Computed values

Calculations on monoclinic CoMo2S4 (001) (C2/m, monoclinic) (16.1 Å thick film) with DFT-r2SCAN (remark: doubtful: it includes the strain energy of another functional's geometry) yield a surface energy of 2.22 J/m2.

Calculations on trigonal CdTe2Zn (P3m1, trigonal) with HSE06@PBE yield a theoretical widest gap near the Fermi level of 1.575 eV and a theoretical gap between filled and empty levels of 1.575 eV.

Calculations on orthorhombic MoTi (010) (Cmmm, orthorhombic) (7.0 Å thick film) with DFT-PBE yield a density of states within about 0.2 eV of the Fermi level of 1.291 states/eV per atom.

With RPBE, we obtain for hexagonal columbium carbide (0001) (P63/mmc, hexagonal) (4.4 Å thick film) a theoretical band gap of 0.00 eV. Measurements on bulk NbC (phase not stated) find a band gap of 0 eV (a metal, no gap).

With DFT-PBE, we obtain for monoclinic Al5Ni3 (C2/m, monoclinic) a density of states within about 0.4 eV of the Fermi level of 0.411 states/eV per atom.

With PBE+D3(BJ), we obtain for wurtzite zinc monoselenide (11-20) (P63mc, hexagonal) (8.0 Å thick film) an ionization energy of 5.82 eV. Experiment gives ZnSe (F-43m) an ionisation energy of 6.7 eV (approximate).

Calculations on monoclinic Co4Fe (C2/m, monoclinic) with DFT-PBEsol yield a shortest distance between two atoms of 2.429 Å.

Calculations on orthorhombic hafnium(IV) silicate (010) (Cmmm, orthorhombic) (16.3 Å thick film) with MS2 yield a theoretical smallest direct gap of 1.635 eV.

With DFT-PBE, we obtain for a (10-10) film of TaN (about 8 Å thick, with Hf for the outermost Ta) a density of states within about 0.2 eV of the Fermi level of 0.342 states/eV per atom.

With r2SCAN+D3(BJ), we obtain for a sheet of TaSTe (R3m) (2 layers) a density of states within about 0.2 eV of the Fermi level of 0.899 states/eV per atom.

Calculations on rhombohedral As5GaIn4 (R3m, rhombohedral) with DFT-PBEsol yield a theoretical band gap of 0.00 eV. In the lab, In0.8Ga0.2As (alloy, zinc blende, F-43m) shows a band gap of 0.56 eV (film, 77 K, photoluminescence).

With MACE-MPA-0 (machine-learned potential), we obtain for monoclinic AlAsGa2Sb2 (Cm, monoclinic) an elastic Debye temperature of 261.9 K.